{"formula": "W3IrC2", "sg": "P-6m2", "xc": "r2SCAN", "volumetric mass density [g/cm^3]": 17.72, "energy above the convex hull of competing phases [meV/atom]": 48, "cohesive energy per atom [eV/atom]": 7.88, "density of states at the Fermi level [per eV per atom]": 0.24}
{"formula": "sellaite (MgF2)", "xc": "r²SCAN+rVV10", "magnetic moment per atom [μB per atom]": 0.0}
{"formula": "P-phase NaNbO3", "sg": "Pbcm", "xc": "r2SCAN", "atomic volume [Å3/atom]": 12, "experimental value": "volume 11.92 Å³/atom (diffraction)"}
{"formula": "Ag2 Cd3 I18 Mg5", "sg": "#1", "xc": "self-consistent phonons (a learned potential corrected by r²SCAN+rVV10, on DFT's structure as the potential relaxed it when warm)", "minimum T with no imaginary phonon modes (SCPH + r²SCAN-corrected MLIP) [K]": 0.0, "degree of anharmonicity σ at 300 K from SCPH with a machine-learned potential corrected to r2SCAN, neglecting zero-point vibrations": 0.35, "static ω of the softest cell-doubling phonon (T = 300 K, SCPH, r²SCAN-corrected ML potential) [1/cm]": 14, "static-limit frequency of the softest q = 0 optical phonon at 300 K from SCPH with a machine-learned force field corrected to r²SCAN [1/cm]": 22, "SCPH static frequency of the lowest Γ-point optical mode (if polar) at 300 K with an r2SCAN-corrected MLIP [1/cm]": 22, "lowest static phonon frequency in the supercell at 300 K (SCPH, r2SCAN-corrected potential) [1/cm]": 14}
{"formula": "In2 Mo1 O8 Ti1", "sg": "#3", "case": "gap: HSE06, wavelength: 248, period: 100, width: 30, height: 150", "xc": "Meep, on r²SCAN with the gap of HSE06", "extinction ratio of the wire-grid polariser at a wavelength of 248 nm [dB]": 27.7, "transmission of the wire grid at 248 nm [%]": 46}
{"formula": "Ni2 P2 Sr1", "sg": "#139", "xc": "r2SCAN", "shear modulus G [GPa]": 43, "Young's modulus [GPa]": 110}
{"formula": "Ni3 Pt13", "sg": "#38", "xc": "r2SCAN", "volumetric mass density [g/cm^3]": 19.24, "energy above the convex hull of competing phases [meV/atom]": 25, "cohesive energy per atom [eV/atom]": 5.54, "density of states at the Fermi level [per eV per atom]": 1.11}
{"formula": "K2 N4 O3", "sg": "#31", "xc": "r²SCAN+rVV10", "magnetic moment per atom [μB per atom]": 0.0}